DFT results

| formula | space group | case | theory | remark | heat of formation [eV/atom] | experiment |
|---|---|---|---|---|---|---|
| Ti3Sn | Pm-3n | - | LDA | doubtful: it includes the strain energy of another functional's geometry | -0.34 | - |
| HfZrGe4 | Amm2 | 1/1 SL | r2SCAN | - | -0.56 | - |
| CdY3Al2 | P4/mmm | - | r2SCAN+SOC | - | -0.45 | - |
| Li3AgH4Se4 | P2 | - | optB88-vdW | doubtful: it includes the strain energy of another functional's geometry | -0.55 | - |
| SnSiO4 | Cmmm | - | LDA | doubtful: it includes the strain energy of another functional's geometry | -2.36 | - |
| MgZrCo4 | F-43m | - | rVV10 | - | -0.24 | - |
| Mn2Cu5Ni5 | Pmm2 | 1/1 SL | r2SCAN+rVV10 | not the ground state; doubtful: it includes the strain energy of another functional's geometry | 0.00 | - |
| SnPbMg2Se2Te2 | P3m1 | 1/1 SL | AM05 | doubtful: it includes the strain energy of another functional's geometry | -0.64 | - |
| CsRbZn2P2 | P-3m1 | - | PBEsol | - | -0.42 | - |
| LaCoGe2Si | I4mm | - | PBEsol | - | -0.70 | - |
| VPdPt4 | C2/m | - | OFR2 | doubtful: it includes the strain energy of another functional's geometry | -0.31 | - |
| Ti4Ag | I4/mmm | - | r2SCAN+D3(BJ) | - | 0.01 | - |
| Fe4MnCoPt2 | P-6m2 | 1 + 1 superlattice | PET-OMat-S (machine-learned potential) | - | 0.02 | - |
| Sc2CoNiZn2 | Pmma | 2 + 2 superlattice | MACE-MPA-0 (machine-learned potential) | - | -0.36 | - |
| Ag4InGa | Amm2 | 1/1 SL | r2SCAN | - | -0.01 | - |
| 3R-TaS2 | R3m | - | rVV10 | - | -1.15 | TaS2 (P63/mmc): formation enthalpy = -354 kJ/mol (powder, Kubaschewski's thermochemical tables) |
| Cs3RbK2BiAs | P3m1 | 1/1 SL | r2SCAN | - | -0.46 | - |
| Ba2PtAu | R3m | - | PBEsol | - | -0.59 | - |
| Rb2MnBr2Cl2 | I4/mmm | 1 + 1 superlattice | PBEsol | not the ground state | -1.55 | - |
| IrCoSi | P4/nmm | - | LDA | doubtful: it includes the strain energy of another functional's geometry | -0.45 | - |
| La2NiPtGe4 | C2/m | 2 + 2 superlattice | r2SCAN | - | -0.91 | - |
| BaCaAg4Ge4 | P4/mmm | 1/1 SL | r2SCAN | - | -0.33 | - |
| CaLaTe2 | P4/mmm | - | PET-OMAD-S (machine-learned potential) | - | -1.51 | - |
| Cr2Mn3Al | P4/mmm | - | optB86b-vdW | - | -0.17 | - |
| PbZr3 | I4/mmm | - | RPA@r2SCAN | - | -0.21 | - |
| TaNb3Co2Ni2 | Cm | 2/2 SL | N12 | doubtful: it includes the strain energy of another functional's geometry | -0.15 | - |
| ScInTe2 | P-3m1 | 3/3 SL | PET-OMat-S (machine-learned potential) | - | -0.78 | - |
| Lu4Sb2BiAs | R-3m | 2 + 2 superlattice | PET-MAD-S 1.6 (machine-learned potential) | - | -1.24 | - |
| A15 Nb3Pt | Pm-3n | - | TPSS | doubtful: it includes the strain energy of another functional's geometry | -0.40 | - |
| VPdIr2Pt2 | Cm | 2/2 SL | OFR2 | doubtful: it includes the strain energy of another functional's geometry | -0.22 | - |
| CoPb2 | I4/mcm | - | PBEsol | - | 0.26 | - |
| BaSrAu2Si2 | P-6m2 | 2 + 2 superlattice | PBEsol | - | -0.64 | - |